Calculated properties

Li1 Mg1 Rb1 Te2 (space group I-4m2); DFT (PBEsol); Hill-averaged shear modulus GH: 10.57 GPa; Young's modulus (Voigt–Reuss–Hill average): 26.88 GPa; C11: 44.87 GPa; C12: 7.45 GPa; C13: 10.44 GPa
ordered Ga0.4Al0.6P0.2As0.8 (space group Imm2); PET-OMat-S (machine-learned potential); Hill-averaged shear modulus GH: 40.77 GPa; Young's modulus (Voigt–Reuss–Hill average): 101.6 GPa; Poisson's ratio (Voigt–Reuss–Hill average): 0.246; Vickers hardness (empirical model): 6.156 GPa; longitudinal sound speed in the polycrystalline material: 5.523 km s⁻¹; transverse wave speed cT in a polycrystalline solid: 3.205 km s⁻¹
Hf1 Ni7 (space group P-6m2); MACE-MPA-0 (machine-learned potential); Hill-averaged shear modulus GH: 63.56 GPa; Young's modulus (Voigt–Reuss–Hill average): 170.7 GPa; C11: 268.8 GPa; C12: 152.7 GPa; C13: 116.6 GPa; C33: 317.2 GPa
Sc2PdCu2 (space group I4/mmm); PET-MAD-S 1.6 (machine-learned potential); Hill-averaged shear modulus GH: 45.31 GPa; Young's modulus (Voigt–Reuss–Hill average): 117.9 GPa; C11: 132.8 GPa; C12: 85.98 GPa; C13: 72.42 GPa; C33: 162.2 GPa
PbSe (space group I4/mmm); rev-vdW-DF2; Hill-averaged shear modulus GH: 28.37 GPa; Young's modulus (Voigt–Reuss–Hill average): 71.59 GPa; Poisson's ratio (Voigt–Reuss–Hill average): 0.262 [measured: PbSe (Fm-3m): shear modulus 26.2 GPa (isotropic average of measured elastic constants), Young's modulus 65.2 GPa (300 K, ultrasonic pulse-echo), Poisson's ratio 0.291 (isotropic average of measured elastic constants)]
C1 O1 S1 (space group R3m); r2SCAN+D3(BJ); Hill-averaged shear modulus GH: 3.98 GPa; Young's modulus (Voigt–Reuss–Hill average): 10.01 GPa; C11: 10.97 GPa; C12: 4.67 GPa; C13: 0.81 GPa
Ge1 Hf1 Ti1 (space group P-62m); PET-MAD-S 1.6 (machine-learned potential); Hill-averaged shear modulus GH: 68.13 GPa; Young's modulus (Voigt–Reuss–Hill average): 171.8 GPa; C11: 213.4 GPa; C12: 74.50 GPa; C13: 88.45 GPa; C33: 155.8 GPa
Li1 Te2 V1 (space group P6_3/mmc), in the LiNbTe2 lattice; r2SCAN meta-GGA; Hill-averaged shear modulus GH: 28.85 GPa; Young's modulus (Voigt–Reuss–Hill average): 69.95 GPa; C11: 92.22 GPa; C12: 24.11 GPa; C13: 18.19 GPa
ScRh4Al3 (space group R-3m), on the lattice of ScRh4Ga3; MACE-MPA-0 (machine-learned potential); Hill-averaged shear modulus GH: 81.80 GPa; Young's modulus (Voigt–Reuss–Hill average): 211.1 GPa; C11: 278.7 GPa; C12: 113.8 GPa; C13: 105.8 GPa; C33: 301.3 GPa
As7 Ga2 In5 (space group R3m); MACE-MPA-0 (machine-learned potential); Hill-averaged shear modulus GH: 21.93 GPa; Young's modulus (Voigt–Reuss–Hill average): 57.77 GPa; C11: 87.64 GPa; C12: 37.43 GPa; C13: 31.24 GPa; C33: 98.40 GPa
Ga4 Mn1 Ru3 (space group P4/mmm), in the MnFe3Ga4 lattice; PET-OMat-S (machine-learned potential); Hill-averaged shear modulus GH: 103.3 GPa; Young's modulus (Voigt–Reuss–Hill average): 275.8 GPa; C11: 399.9 GPa; C12: 212.9 GPa; C13: 237.0 GPa; C33: 328.1 GPa
N2 Te1 U2 (space group P-3m1); MACE-MPA-0 (machine-learned potential); Hill-averaged shear modulus GH: 59.36 GPa; Young's modulus (Voigt–Reuss–Hill average): 152.1 GPa; C11: 189.6 GPa; C12: 84.62 GPa; C13: 73.24 GPa; C33: 202.4 GPa